ordered Cd$_{0.5}$Mg$_{0.5}$Cl$_2$, two-dimensional (2D) nanosheet
functional: PBE
ionization energy: 7.96 eV

Pb$_4$SnSeTe$_4$ (11$\bar{2}$0) surface in R3m, 9.1 Å slab
functional: LDA
ionization energy: 4.91 eV

ordered In$_{0.5}$Ga$_{0.5}$Se in Pm, two-dimensional (2D) nanosheet, 1 monolayer
functional: HSE06@PBE
ionization energy: 6.26 eV

Ge2Al2S5 in P-3m1, sheet, 1 layer
functional: vdW-DF-C09
ionization energy: 5.39 eV

wurtzite AlP (10$\bar{1}$0) surface in P6$_3$mc, 10.0 Å slab
functional: PBE+D3
ionization energy: 5.68 eV

AlBSb$_2$ (11$\bar{2}$0) surface in R3m, 4.0 Å slab
functional: r2SCAN
ionization energy: 5.37 eV

In$_2$NP (11$\bar{2}$0) surface in P3m1, 5.8 Å slab
functional: r2SCAN
ionization energy: 5.34 eV

layered hexagonal AlN (11$\bar{2}$0) surface, 13.2 Å slab
functional: PBEsol
ionization energy: 4.65 eV
measured: AlN (P63mc): ionisation energy 9.5 eV (air-exposed epitaxial film, unchanged after sputter and anneal, synchrotron ARUPS)

ordered In$_{0.8}$Al$_{0.2}$As (010) surface in Cm, 8.6 Å slab
functional: r2SCAN
ionization energy: 5.26 eV

AgCuI$_2$ in P2$_1$/m, two-dimensional (2D) nanosheet, 2-layer
functional: revPBE+D3(BJ)
ionization energy: 4.76 eV

delta-GaSe in P63mc, sheet, 4 layers
functional: vdW-DF2
remark: doubtful
ionization energy: 5.37 eV
measured: GaSe (P-6m2): ionisation energy 5.4 eV (ultraviolet photoemission in ultrahigh vacuum)

ordered Si$_{0.5}$Ge$_{0.5}$ (001) surface in C2/c, 11.1 Å slab, dangling bonds saturated with H
functional: HSE06@PBE
ionization energy: 5.13 eV

AlBN2, sheet
functional: PBE+D3
ionization energy: 5.42 eV

cubic BaF$_2$ (111) surface, 14.5 Å slab
functional: LDA
ionization energy: 7.57 eV

wurtzite AlAs (10$\bar{1}$0) surface, 10.4 Å slab
functional: WC
ionization energy: 5.37 eV
measured: AlAs (F-43m): ionisation energy 6 eV

InS in P6$_3$/mmc, two-dimensional (2D) nanosheet, 4-layer
functional: LDA
ionization energy: 6.09 eV

ordered Sn$_{0.5}$Si$_{0.5}$O$_2$ (010) surface in P2$_1$2$_1$2, 9.8 Å slab
functional: LDA
ionization energy: 7.39 eV

Al$_2$NP (11$\bar{2}$0) surface in R3m, 6.9 Å slab
functional: PBE
ionization energy: 5.29 eV

BiSbS$_3$, two-dimensional (2D) nanosheet
functional: PBE
remark: doubtful
ionization energy: 5.70 eV

CaZnF$_4$ (001) surface in I4$_1$/a, 11.2 Å slab
functional: LDA
ionization energy: 8.69 eV

MgTiO$_3$, two-dimensional (2D) nanosheet
functional: HSE06
ionization energy: 6.23 eV

zinc-blende InSb in F-43m, (110) surface, 9.2 Å film
functional: PBEsol
ionization energy: 4.58 eV
measured: ionisation energy 4.77 eV (single crystal, (110) face, photoelectric threshold)

Ga$_3$ScAl$_2$N$_6$ (10$\bar{1}$0) surface in P31m, 14.5 Å slab
functional: PBEsol
ionization energy: 5.98 eV

Ga2TeSe in P63mc, sheet, 2 layers
functional: LDA
remark: doubtful
ionization energy: 5.60 eV

Al$_6$P$_3$Sb$_2$As (100) surface in C2, 18.4 Å slab
functional: HSE06@PBE
ionization energy: 5.57 eV

LaSbO$_4$ (100) surface in Pbcn, 8.1 Å slab
functional: PBE0@PBE
ionization energy: 8.37 eV

YScInN$_3$ (110) surface in I4mm, 9.4 Å slab
functional: revTPSS
ionization energy: 3.62 eV

BiSb$_3$Se$_2$Te$_4$ in Pm, two-dimensional (2D) nanosheet, 1 monolayer
functional: HSE06@PBE
ionization energy: 5.14 eV

BeCl$_2$ in P$\bar{3}$m1, two-dimensional (2D) nanosheet, 1 monolayer
functional: HSE06
ionization energy: 8.50 eV

GeSi$_2$ (100) surface in C2/m, 5.9 Å slab, dangling bonds saturated with H
functional: PBE
ionization energy: 4.87 eV

ordered Mg$_{0.5}$Zn$_{0.5}$O (11$\bar{2}$0) surface in P$\bar{6}$m2, 7.0 Å slab
functional: PBEsol
ionization energy: 4.84 eV

B4 MgSe (11$\bar{2}$0) surface, 6.3 Å slab
functional: PW91
ionization energy: 5.99 eV